With SCAN+rVV10, we obtain for Na₂PbI₄ in Imma (Imma order with 46% unlike pairs) (remark: doubtful: it includes the strain energy of another functional's geometry) a heat of formation of -1.3 eV/atom. Calculations on C₇H₇NO₃S in P1̄ with GW (G₀W₀@r²SCAN) yield a theoretical minimum direct energy gap of 4.600 eV. With DFT-PBEsol, we obtain for NbMoO₅ in Pmma a mean atomic volume of 12 Å^3/atom. Calculations on CrRu4 in I4/m with SevenNet-l3i5 (machine-learned potential) yield a C44 of 131.5 GPa, a Poisson's ratio (Hill) of 0.359, a longitudinal wave velocity of the polycrystalline aggregate of 6.148 km s⁻¹, a shear sound speed (polycrystalline) of 2.882 km s⁻¹ and a θ_D from elastic constants of 403.2 K. Calculations on AlB2N3 in P63/m with GW (G₀W₀@r²SCAN) yield a theoretical minimum direct energy gap of 4.625 eV. Calculations on Sc₂S₃ in Fddd (at 1.5 GPa) with PET-OMat-S (machine-learned potential) yield a mean atomic volume of 21 Å^3/atom. Calculations on Zr₆AlGa₂N₃ in C2/m with DFT-r2SCAN yield an a of 5.634 Å, a cell parameter along the b axis of 9.760 Å, a c-axis length of 7.307 Å, a mass per unit volume of 6.464 g cm⁻³, a mean NN distance of 2.435 Å and a conventional-cell β of 104.9 degrees. Calculations on RbLiGeF₆ in P312 with PBEsol+D3(BJ) yield a mean atomic volume of 15 Å^3/atom. Calculations on B19 TiAu (at 10 GPa) with DFT-PBEsol (remark: doubtful) yield a total magnetic moment per atom of 0.2 μB/atom. With LAK, we obtain for Sr₃PtAl₂InSn₂ in Amm2 (remark: doubtful: it includes the strain energy of another functional's geometry) a heat of formation of -0.6 eV/atom. With N12, we obtain for Sn₄SeS₃ in Pm (-2.4% biaxial strain in the (010) plane) a theoretical minimum direct energy gap of 0.764 eV. Measurements on SnS0.75Se0.25 (alloy, orthorhombic, Pnma) find a smallest direct gap of 1.2 eV (film, UV-Vis transmission). Calculations on PtTiGeSi in P4mm with DFT (LDA) yield a C13 of 133.3 GPa, a C33 of 293.0 GPa, a C44 of 82.23 GPa and a Poisson's ratio (Hill) of 0.363.